Calculations on tetragonal Au5AgP in P4/mmm, tetragonal with DFT (LDA) yield a V/N of 16.9 Å^3/atom. Calculations on trigonal Hf2TiS2Se4 in P3m1, trigonal with HSE06+D3 yield a calculated smallest direct gap of 0.796 eV. Calculations on Cu6Sn in R-3m with hybrid DFT (HSE06) yield an average DOS within approximately ±0.2 eV of the Fermi level of 0.223 states/eV per atom. With MS0, we obtain for orthorhombic sodium tetraselenophosphate (Na3PSe4) in Pmn2_1, orthorhombic (remark: doubtful) a reciprocal of the direction-averaged inverse hole effective mass of 2.227 m0. Calculations on orthorhombic InAu2Al2P5 in C222_1, orthorhombic with SevenNet-0 (machine-learned potential) yield an isotropic shear modulus μ (Hill approximation) of 20.19 GPa, a Young's modulus (Voigt–Reuss–Hill average) of 55.93 GPa, a Poisson's ratio (Voigt–Reuss–Hill average) of 0.385, a v_L (polycrystal) of 4.486 km/s, a shear sound speed (polycrystalline) of 1.940 km/s and a Debye temperature Θ_D from the average sound velocity of 232.2 K. Calculations on trigonal InAl5As4P2 in P3m1, trigonal (at 6 gigapascals) with hybrid DFT (HSE06) yield a calculated energy gap of 2.23 eV. Calculations on tetragonal BaYFe2O5 in P4/mmm, tetragonal with DFT (PBEsol) (remark: not the ground state) yield a V/N of 11.9 Å^3/atom. Measurements on it find a volume of 12.94 Å³/atom (diffraction). With PET-OMat-S (machine-learned potential), we obtain for tetragonal NbV4Co5 in P4/mmm, tetragonal an E_f of -0.10 eV/atom. With DFT (PBEsol), we obtain for tetragonal La2PdPtGa4Al8 in I4/mmm, tetragonal an E_f of -0.68 eV/atom. With HSE06+D3, we obtain for C6H12N2Te4 in P-1 an onset energy of strong light absorption (abs. coeff. 10/μm) of 2.373 eV, an optical reflectance for 589 nm light of 19.45 %, a 589 nm refractive index of 2.519, a k (589 nm) of 0.355, a 193 nm refractive index of 2.014 and a k (193 nm) of 1.291. With hybrid DFT (HSE06), we obtain for InAlNSb in P3m1 (remark: doubtful: it includes the strain energy of another functional's geometry) an E_f of -0.13 eV/atom. With DFT (PBEsol), we obtain for rhombohedral MgSiCl6 in R-3, rhombohedral an average electron effective mass of 0.66 m0. With rVV10, we obtain for monoclinic C18H10I2N2O4 in P2_1/c, monoclinic an average distance from the I site to its first coordination shell of 2.120 Å. With DFT (LDA), we obtain for tetragonal Mo6SnGa in P4/mmm, tetragonal an average DOS within approximately ±0.2 eV of the Fermi level of 0.963 states/eV per atom. Calculations on tetragonal PbSnTe2 in P4/mmm, tetragonal ((001) plane strained biaxially by -0.75%) with N12-SX yield a calculated energy gap of 0.34 eV. Calculations on trigonal U2SbN2 in P-3m1, trigonal with DFT (LDA) yield an average DOS within approximately ±0.2 eV of the Fermi level of 2.039 states/eV per atom, a degree of spin polarisation around E_F of 28.17 % and a max. atomic spin moment m_s of 0.498 Bohr magnetons. Calculations on trigonal silicon diselenide (SiSe2) in P-3m1, trigonal (+2.25% biaxial (0001) strain at constant perpendicular cell length) with r²SCAN+D3(BJ) (remark: doubtful) yield a reciprocal of the direction-averaged inverse hole effective mass of 0.994 m0. With r²SCAN+rVV10, we obtain for tetragonal SrCaTi2O6 in I-42m, tetragonal an average electron effective mass of 0.83 m0. With hybrid DFT (HSE06), we obtain for hexagonal alumina (Al2O3) in P6_3/mmc, hexagonal a bulk modulus B of 236 GPa. When Al2O3 (phase not stated) is measured, the bulk modulus is 252 GPa (300 K). With DFT (PBEsol), we obtain for trigonal Sr6AgPt in P3, trigonal an E_f of -0.29 eV/atom. With PBEsol+DMFT, we obtain for WTi2IrO8 in Cmm2 (+1.5% uniaxial strain along [001]) a largest paramagnetic-state d-shell local moment at long times of 0.077 Bohr magnetons, a largest equal-time local magnetic moment of any d shell of 1.171 Bohr magnetons and a quasiparticle mass renormalisation of 1.019. Calculations on monoclinic La5Si4 in C2/m, monoclinic with HISS yield an average DOS within approximately ±0.2 eV of the Fermi level of 0.562 states/eV per atom. Calculations on IrPt2Al4 in C2/m with PET-OMAD-S (machine-learned potential) yield a bulk modulus B of 136 GPa. Calculations on orthorhombic carbon dioxide (CO2) in Pbcn, orthorhombic with DFT (LDA) yield a calculated smallest direct gap of 6.317 eV.